Calculated properties

formula, symmetry, case, method, remark, result, experimental value
In5PAs4, I4/mmm, "(110) surface, 11.2 Å film", DFT (PBEsol), -, surface energy 0.37 J/m2, -
TaPtTe5, P21/m, "neutral Ta interstitial, 28-atom cell, from the pure elements", r²SCAN+D3(BJ), -, formation energy 2.14 eV, -
La2FeAlO6, "I4/m, no. 87", -, DFT (r2SCAN), not the ground state, volume 11.5 Å³/atom, -
PdAuIn2 (110), "P4/mmm, no. 123", 7.0 Å thin film, DFT (PBEsol), "doubtful: the k-mesh, or the interpolation on it, may be too coarse", density of states within about 0.2 eV of the Fermi level 0.378 states/eV per atom, -
Hf2TiNbSi8, "C222, no. 21", "neutral point defect Hf_Si (next to 3 Hf, 1 Nb, 9 Si and 1 Ti), periodic cell with 36 atoms", DFT (r2SCAN), -, density of states within about 0.4 eV of the Fermi level 0.321 states/eV per atom, -
Ti6Sn2O, "P-3m1, no. 164", "neutral point defect Sn_i, vs. pure elements, 27 atoms/cell", r²SCAN-L, doubtful: it includes the strain energy of another functional's geometry, formation energy 4.87 eV, -
delafossite CuGaO2, R-3m, "Mn substituting for Cu, 7.69% Mn", M08-HX, doubtful, calculated widest gap near the Fermi level 3.527 eV, "undoped CuGaO2 (R-3m): band gap = 2.55 eV (powder, optical absorption)"
TaZn8, "I4/mmm, no. 139", -, DFT (r2SCAN), -, density of states within about 0.2 eV of the Fermi level 0.378 states/eV per atom, -
InTaO4, "I41md, no. 109", "neutral point defect Ta_In, periodic cell with 24 atoms", SCAN, "doubtful: the moment doesn't fit the electron count, so bands are partly filled on this k-mesh", net spin moment of the cell 1.596 μB; largest spin moment on one atom 0.705 μB, -
PbGe2F6, C2/m, "(010) surface, 10.4 Å film", HISS+SOC, -, calculated band gap 4.78 eV, -
W2NiIr3Co2, "Pm, no. 6", -, DFT (r2SCAN), "doubtful: the cells may be in different spin or electronic states, so their differences needn't come from the stated change", volume 13.1 Å³/atom, -
Hf2Zr2TaS10, "P-3m1, no. 164", "neutral point defect O_i, periodic cell with 45 atoms", DFT (r2SCAN), -, density of states within about 0.4 eV of the Fermi level 0.195 states/eV per atom, -
Lu3ScC3, Cc, -, DFT (PBEsol), -, bulk modulus 108 GPa, -
La2IrPd, "Amm2, no. 38", -, mBEEF, doubtful: it includes the strain energy of another functional's geometry, formation energy -0.82 eV/atom, -
Cu2ZnGa2Se2S3, Cm, -, hybrid DFT (HSE06), -, median energy of the optical transitions 6.386 eV, -
V5Cr, Cmmm, -, HSE12s, -, density of states within about 0.4 eV of the Fermi level 0.780 states/eV per atom, -
Mg2Pb2SnS5, "R3m, no. 160", "point defect Se_S (site 1 of 5), 1 out of 15", DFT (PBEsol), -, calculated widest gap near the Fermi level 0.243 eV; calculated gap between filled and empty levels 0.243 eV, -
WZn6, Fm-3m, "Ag substituting for Zn, 1 in 24", hybrid DFT (HSE06), -, substitution energy 1.27 eV, -
Ca2Cu3O5, "Cmmm, no. 65", "point defect Y_Ca, 1 out of 8", hybrid DFT (HSE06), -, substitution energy -2.42 eV, -
CoAl4, "I4/mmm, no. 139", "point defect Si_Al (12-fold site), 1 out of 36", r²SCAN+SOC, -, density of states within about 0.4 eV of the Fermi level 0.416 states/eV per atom, -
La3Al3Ga2SnO14, "P321, no. 150", -, r²SCANh, -, calculated band gap 5.30 eV, -
WIr2In, "P4/mmm, no. 123", "point defect Al_In, 1 out of 8", SOGGA, -, density of states within about 0.4 eV of the Fermi level 0.459 states/eV per atom, -
Li3TaO4, "C2/m, no. 12", -, DFT (LDA), -, calculated smallest direct gap 2.832 eV, "Li3TaO4 (alloy, Fm-3m): smallest direct gap = 4.95 eV (diffuse reflectance)"
ordered Mg0.5Hg0.5SiP2, "I-4, no. 82", -, DFT (LDA), -, bulk modulus 88 GPa, -
CoV (10-10), "P63/mmc, no. 194", 8.1 Å thin film, DFT (PBEsol), -, work function 4.55 eV, -
Sr3TaNbO8, R3m, -, SevenNet-0 (machine-learned potential), doubtful: the cell and its end members may not have kept one structure, energy of mixing from Sr3Ta2O8 and Sr3Nb2O8 in the R-3m structure -0.059 meV/atom, -
LiAs, P21/c, -, DFT (PBEsol), -, shortest distance between two atoms 2.473 Å, -
Ag2GeS2Te (100), "Imm2, no. 44", 8.3 Å thin film, hybrid DFT (HSE06), -, surface energy 0.24 J/m2, -
V3Ga2N, "P4132, no. 213", -, hybrid DFT (HSE06), -, density of states within about 0.4 eV of the Fermi level 0.392 states/eV per atom, -
B7N5P2, "R3m, no. 160", -, MACE-MPA-0 (machine-learned potential), -, shear modulus (Hill average) 172.3 GPa; Young's modulus (Hill average) 434.2 GPa; elastic constant C11 495.8 GPa; elastic constant C12 164.9 GPa; elastic constant C13 193.8 GPa; elastic constant C33 645.2 GPa, -
Sr2CaNAs, "Imma, no. 74", "point defect C_As, 1 out of 6", DFT (LDA), doubtful: it includes the strain energy of another functional's geometry, substitution energy 5.99 eV, -
NiTi2O5, Cmcm, -, rigid-ion Morse (force field), doubtful: it relaxed to a cell whose proportions differ from the given one's by over 8%, volume 11.5 Å³/atom, -